{"compound": "CuAgMgSiSe₂Te₂", "space_group": "C2", "method": "r²SCAN", "V/N [Å³/atom]": 26}
{"compound": "AgTlSiSe4", "space_group": "I-4", "method": "HSE06", "V/N [Å³/atom]": 27}
{"compound": "TaTi₆", "space_group": "I4/mmm", "method": "HSE06", "V/N [Å³/atom]": 17}
{"compound": "La₅SbBi₄", "space_group": "I4/m", "system": "[001] axis strained uniaxially by -2%", "method": "GGA-PBEsol", "V/N [Å³/atom]": 34}
{"compound": "Hf₆CoTe₂", "space_group": "P6̄2m", "method": "r²SCAN", "V/N [Å³/atom]": 20}
{"compound": "CdTiP2O8", "space_group": "C2/m", "method": "GGA-PBEsol", "V/N [Å³/atom]": 12}
{"compound": "In2Cu", "space_group": "P-3m1", "method": "MS1", "V/N [Å³/atom]": 21}
{"compound": "W", "space_group": "I4/mmm", "experimental value": "W (Im-3m): volume = 15.85 Å³/atom (298 K, diffraction)", "method": "rMS-RPBEl", "V/N [Å³/atom]": 16}
{"compound": "HfZrTiRuN₄", "space_group": "P2/m", "system": "biaxially strained by +1.5% in the (001) plane", "method": "r²SCAN", "V/N [Å³/atom]": 11}
{"compound": "Ne", "space_group": "Im3̄m", "system": "at p = 1.5 GPa", "method": "r²SCAN+rVV10", "V/N [Å³/atom]": 14}
{"compound": "Pt₅S₈Se₂", "space_group": "P3̄m1", "system": "at p = 1.5 GPa", "method": "r²SCAN+D3(BJ)", "V/N [Å³/atom]": 18}
{"compound": "SnSc2Se2Te2", "space_group": "C2", "system": "C2 order", "method": "r²SCAN", "V/N [Å³/atom]": 28}
{"compound": "La₂AgAs₂O", "space_group": "C2/m", "system": "[001] axis strained uniaxially by -0.8%", "method": "MACE-MPA-0+D3(BJ) (machine-learned potential)", "V/N [Å³/atom]": 22}
{"compound": "SrAg₄Sb₄", "space_group": "I4/m", "method": "PET-OMAD-S (machine-learned potential)", "V/N [Å³/atom]": 25}
{"compound": "Ta₂V₂CrRh", "space_group": "Pm", "method": "PET-OMat-S (machine-learned potential)", "V/N [Å³/atom]": 15}
{"compound": "TaNb₃Pd₂Si₄", "space_group": "Cm", "method": "PET-OMat-S (machine-learned potential)", "V/N [Å³/atom]": 15}
{"compound": "BaCaTi₂O₆", "space_group": "Pmm2", "method": "MACE-MPA-0+D3(BJ) (machine-learned potential)", "V/N [Å³/atom]": 12}
{"compound": "C₉H₆AuClN₃PS₃", "space_group": "P1̄", "system": "at p = 6 GPa", "experimental value": "C9H6AuClN3PS3 (P-1) at ambient pressure: volume = 14.03 Å³/atom (100 K, diffraction)", "method": "rVV10", "remark": "doubtful: the cell isn't fully relaxed", "V/N [Å³/atom]": 11}
{"compound": "Cd₃Mg₃Se₂Te₄", "space_group": "Cm", "method": "HSE06", "V/N [Å³/atom]": 32}
{"compound": "HfMn₄Zn", "space_group": "F4̄3m", "method": "GGA-PBEsol", "V/N [Å³/atom]": 13}
{"compound": "Ir₂Te", "space_group": "P6₃/mmc", "method": "SevenNet-l3i5 (machine-learned potential)", "V/N [Å³/atom]": 19}
{"compound": "BaPd₂Zn", "space_group": "Pmmn", "method": "SevenNet-l3i5 (machine-learned potential)", "V/N [Å³/atom]": 24}
{"compound": "MgCuZn₂Se₄", "space_group": "I4̄2m", "system": "[100] axis strained uniaxially by +1%", "method": "GGA-PBEsol", "V/N [Å³/atom]": 23}
{"compound": "Co3Pt3Cu", "space_group": "Cm", "method": "MACE-MPA-0 (machine-learned potential)", "V/N [Å³/atom]": 13}
{"compound": "Te", "space_group": "P3₁21", "experimental value": "volume = 33.99 Å³/atom (diffraction)", "method": "PBEsol+D3", "remark": "doubtful: it relaxed to a cell whose proportions differ from the given one's by over 8%", "V/N [Å³/atom]": 31}
{"compound": "ZnPd2Ag", "space_group": "Fm-3m", "method": "OFR2", "V/N [Å³/atom]": 15}
{"compound": "MnTaMoIr", "space_group": "P4̄3m", "method": "PET-OMat-S (machine-learned potential)", "V/N [Å³/atom]": 15}
{"compound": "PdO₂F₂", "space_group": "P1̄", "system": "at p = 0.5 GPa", "method": "rev-vdW-DF2", "V/N [Å³/atom]": 13}
{"compound": "NaAlSi", "space_group": "P4/nmm", "system": "biaxially strained by +2% in the (001) plane", "experimental value": "unstrained NaAlSi (P4/nmm): volume = 21.03 Å³/atom (diffraction)", "method": "r²SCAN", "V/N [Å³/atom]": 21}
{"compound": "SiF₄", "space_group": "I4̄3m", "system": "at p = 2 GPa", "method": "HSE06+D3(BJ)", "V/N [Å³/atom]": 13}
{"compound": "TiSn₃S₆Te₂", "space_group": "P3m1", "method": "r²SCAN+D3(BJ)", "V/N [Å³/atom]": 24}
{"compound": "CoAgCu₆", "space_group": "P2/m", "method": "HSE06", "V/N [Å³/atom]": 13}